| crystal | symmetry | case | theory | remark | result | experimental value |
|---|---|---|---|---|---|---|
| ilmenite-type MnNiO3 | R-3 | -3% biaxial strain in the (0001) plane, other dimensions held | PET-OMat-S (machine-learned potential) | - | E_strain 25.80 meV per atom; average of the two in-plane principal stresses (tension taken as positive) -14.86 GPa | - |
| Li2Bi2O2SSe | P4mm | - | rVV10 | - | C33 84.96 GPa; C44 22.74 GPa; Poisson's ratio (Voigt–Reuss–Hill average) 0.294 | - |
| Ba2GaNbO6 | Fm-3m, No. 225 | - | r2SCAN meta-GGA | - | volume per atom 13 Å³/atom | - |
| K2NiO2S2Sr2 | I4/mmm, No. 139 | - | DFT (PBEsol) | - | bulk modulus B 59 GPa | - |
| MoP2 | Cmc2_1, No. 36 | -0.5% [100] uniaxial strain | PET-OMat-S (machine-learned potential) | - | E_strain 0.228 meV per atom; tension-positive uniaxial stress -1.012 GPa | - |
| Hf3NbSi4TaTi | Pm, No. 6 | - | r2SCAN meta-GGA | - | enthalpy of formation -0.8 eV per atom | - |
| ordered Sn0.2Ge0.8 | Imma, No. 74 | +1.2% biaxial strain parallel to (100) | PET-OMat-S (machine-learned potential) | - | volume per atom 27 Å³/atom | - |
| hcp Au | P6_3/mmc, No. 194 | +1% [11-20] uniaxial strain | HSE06 hybrid DFT | - | volume per atom 18 Å³/atom | unstrained Au (P63/mmc): volume 17.77 Å³/atom (diffraction) |
| P2ScTi | R-3m, No. 166 | 15 GPa | HSE06 hybrid DFT | without LO-TO splitting | highest Γ-point phonon frequency 445 cm-1 | - |
| ordered Sc0.2Ga0.8N | I4/m, No. 87 | - | TASK | doubtful | hole eff. mass (directional harmonic avg.) 0.581 mₑ | - |
| CuMg3Ni2 | P-3m1, No. 164 | - | DFT (PBEsol) | - | density of states N(E) averaged over approximately E_F ± 0.2 eV 0.480 states/eV per atom; polycrystalline shear modulus in the Voigt-Reuss-Hill approximation 35.78 GPa; VRH Young's modulus 94.81 GPa; C11 168.3 GPa; C12 63.07 GPa; C13 40.22 GPa | - |
| Sc3CoNi2 | P4/mmm | - | r2SCAN meta-GGA | - | density of states N(E) averaged over approximately E_F ± 0.4 eV 0.532 states/eV per atom; spin polarisation in the vicinity of the Fermi level 11.92 %; maximum atom-resolved spin moment 1.299 Bohr magnetons | - |